Computed values

Hf2Sn (Cmmm), +2% biaxial strain in the (100) plane, other dimensions held by HSE06 → calculated band gap 0.00 eV
Hf₂PdN (R3m) by BLYP → density of states within about 0.2 eV of the Fermi level 0.697 states/eV per atom, mean Fermi velocity 2.720 10⁵ m/s
MoWPt₈ (P4/m) by r2SCAN → density 20.10 g/cm³, mean distance to the nearest neighbour 2.741 Å, lattice constant a 6.241 Å, lattice constant c 3.903 Å, mean distance from Mo to its 12 nearest neighbours 2.772 Å, mean distance from W to its 12 nearest neighbours 2.764 Å
Cs₂AgAlCl₆ (Fm3̄m) by r2SCAN → density 3.800 g/cm³, mean distance to the nearest neighbour 2.648 Å, lattice constant a 10.23 Å, mean distance from the Ag site to its 6 nearest neighbours 2.765 Å
MnPb (P2₁3) by r2SCAN → lowest optical phonon at the zone centre (negative if imaginary) 20.03 cm⁻¹
RbKMg₂P₂ (P4mm) by PBEsol → energy of formation -0.65 eV/atom
TaRh₂Cu (Pmmm) by MACE-MPA-0 (machine-learned potential) → bulk modulus 219 GPa
scandium(III) selenide (R3̄c) by PBEsol → hole mass (harmonic mean over directions) 0.272 m_e, shear modulus (Hill average) 29.60 GPa, Young's modulus (Hill average) 78.00 GPa, elastic constant C11 102.6 GPa, elastic constant C12 52.02 GPa, elastic constant C13 54.95 GPa
delafossite copper indium oxide, -1.5% axial strain in the [112̄0] direction by HSE06 → lattice constant c 17.40 Å, density 6.416 g/cm³, mean distance to the nearest neighbour 1.922 Å, shortest distance from Cu to its first shell of neighbours 1.839 Å, longest distance from Cu to its first shell of neighbours 1.839 Å, mean transverse strain 0.386 %; vs lab value: unstrained CuInO2 (R-3m): a = 3.292, c = 17.388 Å (diffraction)
zirconium disulfide (C2/m) by HSE06+D3(BJ) → calculated band gap 1.31 eV; vs lab value: ZrS2 (1T, P-3m1): band gap 1.68 eV
Cs₃KH₄ (Pm3̄m) by r2SCAN+D3(BJ) → mean electronic relative permittivity 2.836, long-wavelength refractive index (mean over directions) 1.684, birefringence (extraordinary less ordinary index) 0.000
MgMn₂Au₃ (P4/mmm) by HISS (remark: not the ground state) → lowest optical phonon at the zone centre (negative if imaginary) 61.26 cm⁻¹
B11 TiAu (P4/nmm), +3.38% shear strain between [110] and [001] by PET-OMat-S (machine-learned potential) → energy relative to the unstrained cell 5.354 meV/atom, shear stress 2.964 GPa
InNbCu4 (F-43m) by r2SCAN-L (remark: doubtful: a missing or small moment may come from starting with too little spin, or none) → net moment 0.00 μB/atom
Zr₂VFe₃ (R3̄m), P = 4 GPa by r2SCAN (remark: doubtful; without LO-TO splitting) → top optical phonon 336 cm-1
InGa₆P₇ (R3m) by PBEsol (remark: without LO-TO splitting) → top optical phonon 385 cm-1